Ti3C2N (I4/mmm)
functional: r²SCAN
DOS within ~0.2 eV of EF: 0.249 states/eV per atom
G_Hill: 210.8 GPa
E_Hill: 503.7 GPa
second-order elastic constant C11: 547.7 GPa
second-order elastic constant C12: 141.6 GPa
second-order elastic constant C13: 132.7 GPa

Sc3Pb (P63/mmc)
functional: PET-OMat-S (machine-learned potential)
bulk modulus B0: 57 GPa

TaMn4Os (F-43m)
functional: HSE06
remark: without LO-TO splitting
highest optical phonon frequency at Γ: 379 1/cm

HgIn2Te2Se2 (P2)
functional: HSE06
computed bandgap energy: 1.2 eV

magnesium germanium diarsenide (MgGeAs2) (I-42d)
functional: LDA
formation energy per atom: -0.2 eV per atom

Sc2Ni2GeSi (P-6m2)
functional: PBEsol
computed bandgap energy: 0.0 eV

RbCsPtF6 (P312)
functional: r²SCAN
lowest Γ-point phonon frequency excluding acoustic modes (imaginary reported as negative): -49.48 1/cm

ZrTaSi (P-62m)
functional: LDA
volume per atom: 17 A^3/atom

FeAuF6 (R-3), +1.6% biaxial strain in the (10-10) plane
functional: N12-SX
magnetization M: 0.4 Bohr magnetons per atom

delafossite YCuO2 (R-3m), +2.4% biaxial strain in (0001), no Poisson relaxation
functional: B3LYP
computed smallest valence-to-conduction band gap at the same k-point: 4.686 eV

BaLaRu2Ge2 (P4mm)
functional: HSE06
second-order elastic constant C33: 25.50 GPa
second-order elastic constant C44: 17.48 GPa
Poisson's ratio (Voigt–Reuss–Hill average): 0.199
isotropic aggregate VP: 3.420 km s⁻¹
polycrystalline transverse sound velocity: 2.098 km s⁻¹
elastic-constant Debye temperature TD: 235.5 K

FrCsBr2Cl2 (P-1)
functional: PET-MAD-S 1.6 (machine-learned potential)
volume per atom: 41 A^3/atom

SrCu2Te2 (I4/mmm)
functional: r²SCAN
electron band mass: 0.24 m0

KLi2As (R3m)
functional: PET-OMat-S (machine-learned potential)
bulk modulus B0: 19 GPa

AlB2N2P (I-4m2)
functional: MS2
computed smallest valence-to-conduction band gap at the same k-point: 1.738 eV

Hf2SnSTe4Se (P1)
functional: rVV10
volume per atom: 31 A^3/atom

KCd2AlS4 (I-42m)
functional: PET-OMat-S+D3(BJ) (machine-learned potential)
lowest Γ-point phonon frequency excluding acoustic modes (imaginary reported as negative): 68.55 1/cm

AlNiCu (P4mm)
functional: HISS
computed bandgap energy: 0.0 eV

AgGaTe2 (I-42d)
functional: mBJ
computed bandgap energy: 1.2 eV
experiment: band gap = 1.32 eV

BaSrSnGe (Amm2)
functional: PBEsol
electron-phonon resistivity at 300 K: 51 μΩ·cm

AuLi3 (Pm-3m)
functional: PBEsol
volume per atom: 15 A^3/atom
experiment: AuLi3 (Fm-3m): volume = 15.64 Å³/atom (diffraction)

Au2AsPO8 (C2)
functional: DD-RSH-CAM
computed bandgap energy: 5.4 eV

trititanium tetranitride (Ti3N4) (C2/m), cell parameters taken from Hf3N4
functional: GLLB-SC
computed bandgap energy: 1.5 eV
experiment: unstrained Ti3N4 (phase not stated): optical gap = 0.93 eV

VWB2 (Amm2), at 10 gigapascals
functional: PBEsol+SOC
DOS within ~0.2 eV of EF: 0.428 states/eV per atom